First-principles data

NbCrN2 (space group Cm) was studied in HSE06 hybrid DFT, where its net magnetization equals 0.0 μB per atom.
Within SCAN+rVV10, LaVMnP2 (space group I-4m2) (remark: doubtful: it includes the strain energy of another functional's geometry) is found to have an enthalpy of formation of -1.1 eV atom⁻¹.
Within DFT (PBEsol), Fe4InGaN2 (space group P-6m2) is found to have a polycrystalline shear wave velocity of 3.211 km/s and a θD from the mean sound velocity of 480.9 K.
YMg5 (space group C2/m) was studied in r2SCAN meta-GGA, where its V/N equals 24 A^3/atom.
ordered MgSn0.5Si0.5N2 (space group Ama2) was studied in AK13, where its hole eff. mass (directional harmonic avg.) equals 1.692 m_e.
Within PET-OMat-S (machine-learned potential), stillwellite-type lead borophosphate (+1.2% (10-10) biaxial strain) is found to have a V/N of 12 A^3/atom. As measured, unstrained PbBPO5 (P3121) has a volume of 11.55 Å³/atom (diffraction).
chromium(III) fluoride (space group Pm-3m) was studied in r2SCAN meta-GGA, where its V/N equals 9 A^3/atom.
Cd7S3SeTe3 (space group R3m) was studied in r2SCAN meta-GGA, where its mass density equals 6.649 g/cc, its average nearest-neighbor distance ⟨dNN⟩ equals 2.857 angstrom, its a-axis lattice constant equals 4.066 angstrom, its cell parameter along the c axis equals 70.40 angstrom and its Cd-site bond length averaged over the 6 nearest neighbours equals 2.888 angstrom.
Within HSE06 hybrid DFT, silver aluminum sulfide (space group R-3m) is found to have an a-axis lattice constant of 3.540 angstrom, a cell parameter along the c axis of 21.85 angstrom, a mass density of 4.179 g/cc and an average nearest-neighbor distance ⟨dNN⟩ of 2.377 angstrom. As measured, AgAlS2 (chalcopyrite, I-42d) has a density of 3.94 g/cm³.
Within r2SCAN meta-GGA, La5As4Bi (space group R-3m) is found to have a V/N of 31 A^3/atom.
Within DFT (PBEsol), lutetium bromide (space group P63/m) is found to have a me* of 0.96 m_e.
Within HSE06 hybrid DFT, Al4Pd5Y (space group P4/mmm) (uniaxial strain ∥ [100]: +0.75%) is found to have a theoretical VBM–CBM gap of 0.0 eV.
Within vdW-DF2, Zr2FeGaC (space group P4/mmm) (remark: not the ground state) is found to have an enthalpy of formation of -0.4 eV atom⁻¹.
Within HSE06 hybrid DFT, CuPd2Sn (space group P4/mmm) is found to have a theoretical VBM–CBM gap of 0.0 eV.
Within HSE06+D3, tetradymite (Bi2Te2S) (space group R-3m) is found to have a theoretical minimum direct band gap of 0.728 eV. Experiment gives Bi2Te2S (R-3m) a band gap of 0.22 eV (polycrystal, from the Seebeck coefficient against temperature).
TaHf (space group Pm-3m) (-1.5% (001) biaxial strain) was studied in PET-OMAD-S (machine-learned potential), where its minimum optical phonon frequency ω_min at the Γ point (imaginary modes negative) equals 139.3 cm⁻¹.